Simulation summary

Within RPBE, R8 germanium is found to have a calculated band gap of 0.00 eV.
Within LDA, a trigonal tin(IV) oxide(0001) slab [P3221] (10.6 Å slab) is found to have a calculated band gap of 1.83 eV. Measurements on bulk SnO2 (rutile, P42/mnm) find a band gap of 3.6 eV (direct, low temperature).
orthorhombic AlGa5Sb6 [C222] was studied in LDA (remark: doubtful: the gap is so narrow that the bands may be crossed or inverted), where its calculated band gap equals 0.06 eV.
Be2SiGeAs4 [I-4] was studied in GW (G₀W₀@PBE), where its calculated band gap equals 1.15 eV.
The (110) surface of AuLiGa [F-43m] (6.4 Å film) was studied in PBE+D3(BJ), where its calculated band gap equals 0.00 eV.
calcite calcium carbonate [R-3c] was studied in PBEsol, where its calculated band gap equals 5.00 eV.
Within PBE, a (010)-oriented surface of hydrophilite (calcium dichloride) (6.5 Å slab) is found to have a calculated band gap of 5.30 eV. As measured, bulk CaCl2 (Pnnm) has a band gap of 10.5 eV (single crystal, XPS and quantum yield).
Within HSEsol, tetragonal Hf2O8TiZr [I-4] is found to have a calculated band gap of 5.01 eV.
The (111) surface of L12 Fe3Pd [Pm-3m] (8.5 Å film) was studied in vdW-DF, where its calculated band gap equals 0.00 eV.
Within HSE06@PBE, an atomically thin sheet of GaIn5Se6 is found to have a calculated band gap of 2.35 eV.
cubic Pb3SnTe4 [Pm-3m] was studied in r2SCAN+rVV10, where its calculated band gap equals 0.21 eV.
a monoclinic AgAuNi2(010) slab [C2/m] (8.3 Å slab) was studied in PBE, where its calculated band gap equals 0.00 eV.
orthorhombic AsBrPd [P212121] was studied in PBEsol, where its calculated band gap equals 0.00 eV.
Co2PAs [Pmn21] was studied in PBE, where its calculated band gap equals 0.00 eV.
zinc-blende carborundum was studied in r2SCAN, where its calculated band gap equals 1.75 eV. When it is measured, the band gap is 2.4 eV (3C, zincblende, 298 K).
The (11-20) surface of rhombohedral LaAlO3 [R-3c] (10.7 Å film) was studied in PBE+D3, where its calculated band gap equals 3.75 eV. As measured, bulk LaAlO3 (R-3c) has a band gap of 5.6 eV (single crystal, optical measurement).
Within PBE, rhombohedral Hf2MgO6Zn [R3] is found to have a calculated band gap of 4.07 eV.
a K2NiF4-type Ba2O4Ru(001) slab (20.0 Å slab) was studied in PBE, where its calculated band gap equals 0.00 eV.
monoclinic SeTeW [Pm] was studied in r2SCAN, where its calculated band gap equals 0.89 eV.
orthorhombic strontium hafnium oxide [Imma] was studied in HSE06, where its calculated band gap equals 5.50 eV. Experiment gives SrHfO3 (cubic perovskite, Pm-3m) a band gap of 6.1 eV.
Within r2SCAN+D3(BJ), trigonal Cl9Cs3Pb2Sr [P-3m1] is found to have a calculated band gap of 3.83 eV.
Within PBE, a hexagonal HfMoN2(11-20) slab [P-6m2] (10.8 Å slab) is found to have a calculated band gap of 0.00 eV.
a tetragonal Pb3SeSnTe3(110) slab [P4/mmm] (6.4 Å slab) was studied in PBE, where its calculated band gap equals 0.92 eV.
Within r2SCAN, a zinc-blende gallium monophosphide(110) slab (5.8 Å slab) is found to have a calculated band gap of 0.73 eV. In the lab, bulk GaP (F-43m) shows a band gap of 2.24 eV (300 K).